Computed values

With DFT (PBE), we obtain for CsNa$_5$O$_3$ (#129) a G-modulus of 9 GPa and an elastic modulus (E) of 22 GPa.

With HSE06 hybrid DFT, we obtain for RbBiF$_6$ (rubidium hexafluorobismuthate) (#148) a mean atomic volume of 27.6 Å³/atom.

With DFT (PBE), we obtain for Cs$_4$BaMnSe$_4$ (#82) a magnetic moment per atom of 0.00 μB per atom.

With r2SCAN meta-GGA, we obtain for KLu(SeO$_4$)$_2$ (#148) a calculated band gap of 4.69 eV.

With r²SCAN, calibrated, we obtain for Ba$_2$FeSbO$_6$ (#65) (element: Fe) a δ$_{IS}$(⁵⁷Fe) of 0.57 mm/s.

Experiment gives Li2AgSb (F-43m) a volume of 17.83 Å³/atom (diffraction). Calculations on Li$_2$AgSb (#216) with r²SCAN+rVV10 yield a mean atomic volume of 17.9 Å³/atom.

With r²SCAN+U, we obtain for Li$_2$MnF$_4$ (#12) an enthalpy of formation of -3.05 eV atom⁻¹.

With r²SCAN+rVV10, we obtain for chalcopyrite TlAgS$_2$ a mean atomic volume of 25.3 Å³/atom.

With r2SCAN meta-GGA, we obtain for NiIrB (#43) a crystal density of 13.02 g/cm3, a cohesive energy of 6.21 eV atom⁻¹ and a DOS at E$_F$ of 0.57 per eV per atom.

Calculations on Hf$_6$IrPt$_2$ (#139) with r2SCAN meta-GGA yield an enthalpy of formation of -0.77 eV atom⁻¹.

Calculations on LaPdSbO$_6$ (#149) with r²SCAN+rVV10 yield a crystal density of 6.25 g/cm3, a decomposition energy (negative if stable) of -30 meV/atom and a cohesive energy of 5.13 eV atom⁻¹.

With r2SCAN meta-GGA, we obtain for K$_2$LiFe$_3$Se$_4$ (#8) an enthalpy of formation of -0.87 eV atom⁻¹.

Calculations on alpha-LiGaO2 (R-3m) with r2SCAN meta-GGA yield a bulk elastic modulus of 141 GPa.

With r2SCAN meta-GGA, we obtain for EuMgPt (#62) a maximum local magnetic moment of 6.78 Bohr magnetons, a net magnetization of 1.21 T, an unsigned degree of spin polarisation at E$_F$ of 49 % and a min(E$_{non}$-FM) − E$_{FM}$ of 6 meV per magnetic atom.

With HSE06 hybrid DFT, we obtain for Cs$_3$As$_5$O$_9$ (#157) a calculated minimum direct energy gap of 4.53 eV.

With r2SCAN meta-GGA, we obtain for RbCoPd$_4$ (#65) a crystal density of 8.42 g/cm3, a decomposition energy (negative if stable) of 198 meV/atom, a cohesive energy of 3.47 eV atom⁻¹ and a DOS at E$_F$ of 0.63 per eV per atom.